Computed values

We ran DFT (LDA) on trigonal GaScN2 (space group P3m1, #156) (pressure: 3 GPa) and found that its calculated energy gap is 2.23 eV.
When Hf2NbSe3Te3 (space group P3m1) (+2% biaxial strain in the (0001) plane) is calculated with DFT (LDA), the calculated energy gap is 0.00 eV.
When rhombohedral V6NO (space group R-3, #148) is calculated with DFT-r2SCAN, the calculated energy gap is 0.00 eV.
We ran DFT-HSE06 on trigonal Zn3Se2Te (space group P31m, #157) and found that its calculated energy gap is 1.94 eV.
We ran HSE06+D3(BJ) on trigonal Ta2SiSeTe (space group P3m1, #156) and found that its calculated energy gap is 0.00 eV.
When monoclinic InSbF6 (space group C2/m, #12) (uniaxial strain ε = -3% along [100]) is calculated with DFT-r2SCAN, the calculated energy gap is 3.34 eV.
When triclinic C4H12F4O2Se2Sn2 (space group P-1, #2) is calculated with vdW-DF3-opt1, the calculated energy gap is 3.51 eV.
When Ti3Sn2N5 (space group C2/m) (-3% biaxial strain in the (010) plane) is calculated with optPBE-vdW, the calculated energy gap is 0.00 eV.
When A15 V3Si (space group Pm-3n, #223) (uniaxial strain ε = -0.5% along [110]) is calculated with SCAN+rVV10, the calculated energy gap is 0.00 eV. As measured, unstrained V3Si (Pm-3n) has a band gap of 0 eV (a metal, no gap).
We ran r2SCAN+rVV10 on C6H2F4O2 (space group P21/c) and found that its calculated energy gap is 3.23 eV.
We ran r2SCAN+SOC on tetragonal Au2UGe2 (space group I4/mmm, #139) (remark: not the ground state) and found that its calculated energy gap is 0.00 eV.
When orthorhombic TiMg2O4 (space group Imma, #74) (-2.4% (010) biaxial strain, out-of-plane dimension fixed) is calculated with DFT-HSE06, the calculated energy gap is 5.16 eV.
When monoclinic C7H9N (space group C2/c, #15) (pressure: 3 GPa) is calculated with r2SCAN+rVV10, the calculated energy gap is 3.55 eV.
When triclinic C14H30Cl2N4O8 (space group P1, #1) (pressure: 4 GPa) is calculated with M05-2X, the calculated energy gap is 8.98 eV.
We ran DFT-HSE06 on orthorhombic SrAsP (space group Pna21, #33) and found that its calculated energy gap is 1.74 eV.
When CaV2O2F8 (space group C2/m) (at 1 GPa) is calculated with LDA+U, the calculated energy gap is 3.47 eV.
We ran DFT-HSE06 on cubic Ag15P4S16Cl3 (space group I-43d, #220) (+3% (110) biaxial strain, out-of-plane dimension fixed) and found that its calculated energy gap is 2.37 eV.
When Hg3BeS4 (space group R3m) is calculated with Hartree-Fock, the calculated energy gap is 7.20 eV.
When Ru2RhNi2Ga5 (space group R-3m) is calculated with rSCAN, the calculated energy gap is 0.00 eV.
When tetragonal NiPd2WGe2 (space group P-4m2, #115) is calculated with DFT-r2SCAN, the calculated energy gap is 0.00 eV.
When hexagonal Al3CuNiPdZr3 (space group P-6, #174) (+1.5% (11-20) biaxial strain, out-of-plane dimension fixed) is calculated with DFT-HSE06, the calculated energy gap is 0.00 eV.
When monoclinic YLaRb2Te4 (space group P2/m, #10) is calculated with DFT-r2SCAN, the calculated energy gap is 1.83 eV.
We ran evGW0@PBEsol on Ga2Al3PAs4 (space group Imm2) and found that its calculated energy gap is 1.98 eV.
When Zr4Ti2VBi (space group Amm2) is calculated with DFT-PBEsol, the calculated energy gap is 0.00 eV.